DFT results

- In<sub>3</sub>GaAs<sub>3</sub>Sb in Pm, no. 6: DFT (PBEsol) average volume per atom 28 A^3/atom
- Cd2ZnSe3 in P3m1: Stillinger-Weber (force field) average volume per atom 26 A^3/atom
- alpha-elemental tantalum, 4.5 GPa: DFT (PBEsol) average volume per atom 17 A^3/atom; vs expt.: Ta (Im-3m) at ambient pressure: volume 18.01 Å³/atom (diffraction)
- IrCuAl<sub>2</sub> in P4mm, no. 99: r2SCAN meta-GGA average volume per atom 14 A^3/atom
- Ba10N5ClBr4 in R-3m: DFT (PBEsol) average volume per atom 28 A^3/atom
- ZrSn<sub>2</sub>GeSi<sub>2</sub>N<sub>8</sub> in Pm, no. 6, [001] axis strained uniaxially by -3%: DFT (PBE) average volume per atom 14 A^3/atom
- HgZn<sub>3</sub>S<sub>2</sub>Se<sub>2</sub> in Cm, no. 8, [100] axis strained uniaxially by -0.75%: Stillinger-Weber (force field) average volume per atom 23 A^3/atom
- TaSnSe<sub>4</sub> in P-3m1, no. 164, biaxially strained by -3% in the (0001) plane: PBE+D3(BJ) average volume per atom 22 A^3/atom
- Mg<sub>2</sub>SSe in Ima2, no. 46: DFT-LDA average volume per atom 24 A^3/atom
- Ga2AlBN4 in Pm: SevenNet-0 (machine-learned potential) average volume per atom 10 A^3/atom
- TiMn2 in P63/mmc, -1% biaxial strain in the (0001) plane: DFT (PBEsol) average volume per atom 12 A^3/atom; vs expt.: unstrained TiMn2 (P63/mmc): volume 13.27 Å³/atom (diffraction)
- Mg<sub>2</sub>CdZnO<sub>4</sub> in P3m1, no. 156, ordered P3m1 structure with 40% unlike-atom pairs: PET-OMat-S (machine-learned potential) average volume per atom 13 A^3/atom
- Pd<sub>4</sub>GeTi in P-6m2, no. 187: DFT (PBEsol) average volume per atom 15 A^3/atom
- Nb<sub>8</sub>C<sub>3</sub>N<sub>5</sub> in Amm2, no. 38, [010] axis strained uniaxially by +1.5%: DFT (PBEsol) average volume per atom 11 A^3/atom
- Cr<sub>6</sub>AlSiC<sub>4</sub> in P-6m2, no. 187: DFT (PBEsol) average volume per atom 10 A^3/atom
- 2H-gallium(III) antimonide, biaxially strained by -3% in the (10-10) plane: PET-OMAD-S (machine-learned potential) average volume per atom 27 A^3/atom